Simulation summary

CuCdHgGaTe4 (space group I-4) / DFT-PBEsol / average volume per atom: 30.4 A^3/atom
Al5As4Bi (space group I-4) / DFT-r2SCAN / elastic stiffness coefficient c13: 50.09 GPa / elastic stiffness coefficient c33: 106.0 GPa / elastic stiffness coefficient c44: 52.54 GPa / Poisson's ratio (Voigt–Reuss–Hill average): 0.253 / polycrystalline longitudinal sound velocity: 5.301 km s⁻¹ / isotropic aggregate VS: 3.051 km s⁻¹
alpha-SrSiO3 (space group C2/c), -0.5% biaxial strain in the (010) plane / r2SCAN+D4 / calculated direct band gap: 5.379 eV
CsGaTe2 (space group Ama2) / DFT-r2SCAN / electron effective mass m*: 0.76 m_e
ZrSeTe (space group P63mc) / HSE06+D3(BJ) (remark: doubtful: it includes the strain energy of another functional's geometry) / E_form: -1.26 eV atom⁻¹
orthorhombic AuMg4Rh (space group Cmmm, #65) / PBEsol+DMFT / largest long-lived d-shell local moment in the paramagnetic state: 0.067 μB / maximum short-time (τ = 0) d-shell moment: 0.929 μB / quasi-particle mass in units of the bare band mass: 1.048
K5H4F (space group R-3m) / TPSS / average volume per atom: 22.2 A^3/atom
HgSnSTe (space group P2/m) / AM05 / density of states within about 0.2 eV of the Fermi energy: 0.259 states/eV per atom
orthorhombic HfRuSi (space group Pnma, #62) / DFT-r2SCAN / E_form: -0.98 eV atom⁻¹
trigonal HgSSi (space group P3m1, #156) / r2SCAN+rVV10 / E_form: -0.07 eV atom⁻¹
monoclinic C4HClN2S2 (space group P2_1/c, #14) / HSE06+D3(BJ) / average volume per atom: 16.3 A^3/atom; vs observed: volume = 16.40 Å³/atom (100 K, diffraction)
orthorhombic Hf2MnNi2 (space group Immm, #71) / BEEF-vdW / calculated energy band gap: 0.00 eV
tetragonal Bi3La2PdRh4 (space group P-4m2, #115) / N12 / E_form: -0.56 eV atom⁻¹
orthorhombic CoCu5Pt6 (space group Immm, #71) / EAM (force field) / Voigt–Reuss–Hill shear modulus: 54.50 GPa / Hill Young's modulus EH: 149.9 GPa / Poisson's ratio (Voigt–Reuss–Hill average): 0.376 / polycrystalline longitudinal sound velocity: 4.045 km s⁻¹ / isotropic aggregate VS: 1.806 km s⁻¹ / Debye temperature from elastic constants: 259.2 K
Cr2AgN (space group Pmmn) / DFT-PBEsol (remark: not the ground state) / magnetic moment per atom: 0.66 μB/atom
tetragonal Ag4Pt5 (space group I4/mmm, #139) / DFT (LDA) / density of states within about 0.2 eV of the Fermi energy: 0.667 states/eV per atom
RhPd4Zn5 (space group P4/mmm), +2% uniaxial strain along [001] / DFT-r2SCAN / average lateral strain: -0.729 %
tetragonal AsFeO6Sr2 (space group I4/m, #87), FM spin arrangement / DFT (LDA) / average volume per atom: 11.1 A^3/atom
rhombohedral N3Zr4 (space group R3m, #160) / LAK (remark: doubtful: it includes the strain energy of another functional's geometry) / E_form: -1.57 eV atom⁻¹
SnPtS2Te2 (space group Imm2), +1% uniaxial strain along [010] / DFT-HSE06 (remark: doubtful) / calculated energy band gap: 0.22 eV
tetragonal Cu5MnSb (space group P4/mmm, #123) / PBEsol+DMFT / largest long-lived d-shell local moment in the paramagnetic state: 3.486 μB / maximum short-time (τ = 0) d-shell moment: 3.615 μB
monoclinic ScO2 (scandium dioxide) (space group C2/m, #12), +2.4% (001) biaxial strain / SevenNet-l3i5+D3(BJ) (machine-learned potential) / average volume per atom: 10.9 A^3/atom
trigonal Co8NbTiW2 (space group P3m1, #156) / DFT-r2SCAN / average volume per atom: 12.5 A^3/atom
monoclinic CrCl2 (chromium dichloride) (space group P2_1, #4) / DFT (LDA) / magnetic moment per atom: 0.00 μB/atom
C15 Mo2Zr (space group Fd-3m, #227) / DFT-r2SCAN / density of states within about 0.2 eV of the Fermi energy: 0.518 states/eV per atom
tetragonal BaTiO3 (space group P4mm), -1.2% uniaxial strain along [110] / DFT-PBEsol / average volume per atom: 12.6 A^3/atom; vs observed: unstrained BaTiO3 (P4mm): volume = 12.86 Å³/atom (diffraction)
orthorhombic Pt4RhV3 (space group Amm2, #38), at 8 GPa / DFT-r2SCAN / unit-cell edge length a: 4.345 angstrom / unit cell dimension b: 5.359 angstrom / cell parameter along the c axis: 9.450 angstrom / mass density: 15.64 g cm⁻³ / avg. NN distance rNN: 2.647 angstrom / smallest first-neighbour distance of platinum: 2.639 angstrom
B1 yttrium(III) nitride, -1% (111) biaxial strain / RS-DDH / calculated energy band gap: 0.81 eV; vs observed: unstrained YN (Fm-3m): band gap = 1.5 eV
monoclinic Co7Fe2Pt3 (space group Cm, #8), in the unit cell of Fe2Co7Ni3 / HSE12s / density of states within about 0.4 eV of the Fermi energy: 0.285 states/eV per atom / spin polarization near the Fermi level: -30.98 % / maximum local spin moment: 3.407 μB
monoclinic Se4Sn3 (space group C2/m, #12), at 4.5 GPa / DFT-PBEsol / unit-cell edge length a: 15.21 angstrom / unit cell dimension b: 3.848 angstrom / cell parameter along the c axis: 6.653 angstrom / mass density: 6.380 g cm⁻³ / avg. NN distance rNN: 2.759 angstrom / average distance from the Se site to its first coordination shell: 2.816 angstrom
orthorhombic H2SiSr3 (space group Cmcm, #63) / r2SCAN+rVV10 / calculated direct band gap: 0.593 eV
trigonal Cl6CsNiRh (space group P-31m, #162), shear strain of +3% between the [11-20] and [1-100] directions / PBEsol+DMFT / calculated energy band gap: 0.85 eV